Simulation summary

At the DFT (PBE) level, cubic GeOsTa (F-43m) shows a volume of 18.4 Å³ per atom.

According to r2SCANh, NaYS2 (R-3m) has a volume of 22.6 Å³ per atom. Experimentally, NaYS2 (R-3m) has a volume of 22.49 Å³/atom (302 K, diffraction).

According to DFT (r2SCAN), Ni5Sb2 (C2/m) has a volume of 13.3 Å³ per atom. When Ni5Sb2 (C2) is measured, the volume is 13.62 Å³/atom (diffraction).

According to PBE0, monoclinic F25SmSr3Zr4 (Cm) has a volume of 20.2 Å³ per atom.

At the DFT (PBE) level, rhombohedral B2CrMgO6 (R-3) shows a volume of 9.1 Å³ per atom.

At the r2SCAN+U level, monoclinic CrFeO6Sr2 (C2/m) shows a volume of 11.5 Å³ per atom.

At the DFT (PBE) level, monoclinic F6RbSb (C2/m) shows a volume of 26.9 Å³ per atom.

At the r2SCAN+U level, monoclinic Ag2FeNiO4 (C2/m) shows a volume of 12.0 Å³ per atom.

According to rev-vdW-DF2, rhombohedral I2Pb5S4 (R-3m) has a volume of 30.3 Å³ per atom.

At the r2SCAN+U level, Fe2O(PO4) (P4122) shows a volume of 11.3 Å³ per atom. When Fe2O(PO4) (I41/amd) is measured, the volume is 11.08 Å³/atom (293 K, diffraction).

According to DFT (r2SCAN), NiPd2Cu (P4/nmm) has a volume of 13.2 Å³ per atom.

According to DFT (r2SCAN), Ni2GaSi3 (P-4m2) has a volume of 13.3 Å³ per atom.

At the r2SCANh level, trigonal Cs4Hf5O12 (P-3m1) shows a volume of 15.3 Å³ per atom.

At the DFT (PBE) level, cubic N3OTi4 (Pm-3m) shows a volume of 9.6 Å³ per atom.

At the DFT (r2SCAN) level, orthorhombic Hg3Li2O4Zn (Pmm2) shows a volume of 16.6 Å³ per atom.

According to r2SCAN+rVV10, monoclinic B3K2MgP5 (P21) has a volume of 18.2 Å³ per atom.

At the DFT (r2SCAN) level, hexagonal Au3InTl2 (P63/mmc) shows a volume of 22.4 Å³ per atom.

According to DFT (r2SCAN), tetragonal CsLiNa4 (I4/mcm) has a volume of 49.6 Å³ per atom.

At the DFT (PBE) level, hexagonal Cs6Pd2Pt (P-6) shows a volume of 44.6 Å³ per atom.

At the DFT (r2SCAN) level, MnAlSi (P4/nmm) shows a volume of 11.9 Å³ per atom.

At the DFT (r2SCAN) level, orthorhombic AgBiHf2O6 (Pmc21) shows a volume of 13.1 Å³ per atom.

According to DFT (r2SCAN), monoclinic AlCd2CsTe4 (P2) has a volume of 43.8 Å³ per atom.

At the DFT (r2SCAN) level, hexagonal As5CrLa3 (P63/mcm) shows a volume of 23.2 Å³ per atom.

According to DFT (r2SCAN), Cs3GaCl6 (F-43m) has a volume of 35.0 Å³ per atom.